PET-OMat-S (machine-learned potential) run on Rh₂NiIn₃ (space group P3̄m1) finished: volume per atom = 16.6 Å³ per atom
MACE-MPA-0 (machine-learned potential) run on LiPrO2 (space group P21/c) finished: volume per atom = 12.9 Å³ per atom
r2SCAN meta-GGA run on K₂CuAgHf₂S₆ (space group Amm2) finished: volume per atom = 22.0 Å³ per atom
HSE06 hybrid DFT run on Zr2CrTi3 (space group P63/mmc) finished: volume per atom = 18.1 Å³ per atom
HSE06 hybrid DFT run on LaBiIn₂O₆ (space group Pmn2₁) finished: volume per atom = 13.9 Å³ per atom
r2SCAN meta-GGA run on CaMg₂Bi₂ (space group Fmmm) finished: volume per atom = 29.7 Å³ per atom [expt.: CaMg2Bi2 (P-3m1): volume = 29.57 Å³/atom (173 K, diffraction)]
r2SCAN meta-GGA run on MnFe₂Co₃Ni₄ (space group Pmm2) (remark: doubtful) finished: volume per atom = 11.3 Å³ per atom
MACE-MPA-0 (machine-learned potential) run on Ce₂Fe₂O₃S₂ (space group I4/mmm) finished: volume per atom = 15.8 Å³ per atom
DFT-LDA run on Sc₆Bi₂SbSe₃ (space group C2/m) finished: volume per atom = 21.9 Å³ per atom
SCAN+rVV10 run on Al₂B₄SbPAs₄ (space group Cm) finished: volume per atom = 16.7 Å³ per atom
DFT (PBEsol) run on CdZn₃STe₃ (space group Amm2) finished: volume per atom = 27.1 Å³ per atom
r2SCAN meta-GGA run on BaNiCu₂ (space group R3̄m) finished: volume per atom = 20.6 Å³ per atom
MACE-MPA-0 (machine-learned potential) run on Ag₃Pt₄ (space group I4/mmm) finished: volume per atom = 16.5 Å³ per atom
r2SCAN+D3(BJ) run on MgCd4S3Se2 (space group R3m) finished: volume per atom = 25.8 Å³ per atom
DFT (PBEsol) run on LuSeO3F (space group P21/m) finished: volume per atom = 15.8 Å³ per atom
MACE-MPA-0 (machine-learned potential) run on Cs₂CdTiO₄ (space group I4̄) finished: volume per atom = 21.4 Å³ per atom
HSE06 hybrid DFT run on CaH₂PbO₂Br₂ (space group Cm) finished: volume per atom = 18.7 Å³ per atom
DFT (PBEsol) run on SrAu2Ge2 (space group P4/nmm) finished: volume per atom = 21.0 Å³ per atom [expt.: SrAu2Ge2 (I4/mmm): volume = 21.05 Å³/atom (diffraction)]
MACE-MPA-0 (machine-learned potential) run on MgLaSn (space group P4/nmm) finished: volume per atom = 28.4 Å³ per atom
MACE-MPA-0+D3(BJ) (machine-learned potential) run on InGaAl₂O₆ (space group C2/c) finished: volume per atom = 11.8 Å³ per atom
PET-OMat-S+D3(BJ) (machine-learned potential) run on Ga₄As₂PBi (space group P4̄2m) finished: volume per atom = 24.3 Å³ per atom
rVV10 run on PdNb₂Te₆ (space group C2/m) finished: volume per atom = 28.2 Å³ per atom
MACE-MPA-0 (machine-learned potential) run on VAl₂Fe (space group Fmmm) finished: volume per atom = 13.3 Å³ per atom
EAM (force field) run on CoPt₃Cu₄ (space group C2) finished: volume per atom = 12.3 Å³ per atom